r2SCAN meta-GGA gives the (11-20) surface of HfNbCrN3 (space group P3m1) (6.3 Å film) (remark: doubtful) a DOS near EF (about ±0.2 eV) of 0.664 states/eV per atom.
SevenNet-0 (machine-learned potential) predicts that rhombohedral YAlN₂ (space group R3m, no. 160) has a mean atomic volume of 14.8 A^3/atom.
GGA-PBEsol predicts that trigonal SnGe (space group P3m1, no. 156) has a DOS near EF (about ±0.4 eV) of 0.152 states/eV per atom.
GGA-PBEsol predicts that the (112̄0) surface of rhombohedral silver cobaltite (AgCoO₂) (space group R3̄m, no. 166) (5.7 Å film) (remark: doubtful: the gap is so narrow that the bands may be crossed or inverted) has a theoretical bandgap of 0.05 eV.
PBEsol+D3(BJ) gives a sheet of 6H-CdI2 (space group P3m1) (3 layers) an ionization potential (IP) of 6.13 eV.
GGA-PBE gives Ge4SnSiN8 (space group Pm) a ΔHf of -0.04 eV/atom.
GGA-PBEsol gives orthorhombic AgLiH₄N₂ (space group Fdd2, no. 43) a conduction-band effective mass of 0.75 mₑ.
In the lab, Pd (fcc, Fm-3m) shows a mean surface energy of 2.1 J/m². GGA-PBEsol gives the (110) surface of Pd (space group Fm-3m) (5.5 Å film) a surface formation energy of 2.07 J m⁻².
r2SCAN meta-GGA predicts that Bi substituting for Sb in SrAg4Sb2 (space group R-3m) (1 in 8) has a DOS near EF (about ±0.4 eV) of 0.131 states/eV per atom.
PBE+D3(BJ) predicts that the (010) surface of orthorhombic cadmium monoantimonide (CdSb) (space group Pbca, no. 61) (8.2 Å film) has a theoretical Eg (direct) of 0.977 eV.
DFT-LDA predicts that the V_Li (q = 0) defect in hexagonal antiperovskite LiBa₃N (30-atom cell) has a DOS near EF (about ±0.4 eV) of 0.852 states/eV per atom.
GGA-PBE predicts that the Pd_Au (q = 0) defect in rhombohedral PdAu (space group R3̄m, no. 166) (32-atom cell, Pd-rich) (remark: doubtful: it includes the strain energy of another functional's geometry) has a ΔEf of -0.03 eV.
In experiments on bulk MnPS3 (C2/m), the band gap is 3.0 eV. HSE06 hybrid DFT gives a sheet of MnPS3 (space group C2/m) (1 layer) (remark: not the ground state) a theoretical bandgap of 1.96 eV.
GGA-PBE gives ScAl2InN4 (space group Cm) a one-third of the trace of the high-frequency dielectric tensor of 7.489 and a directionally averaged long-wavelength refractive index of 2.736.
GGA-PBE gives the P_Te defect in trigonal PtSeTe (space group P3m1, no. 156) (1 in 9) a DOS near EF (about ±0.4 eV) of 0.302 states/eV per atom.
SCAN predicts that the B_P (q = 0) defect in trigonal AlBNP (space group P3m1, no. 156) (under -1% of biaxial strain in the (0001) plane (on the ordered crystal's own axes), 36-atom cell) has a theoretical largest energy gap near the Fermi level of 1.021 eV and a theoretical energy gap between occupied and unoccupied states of 0.000 eV.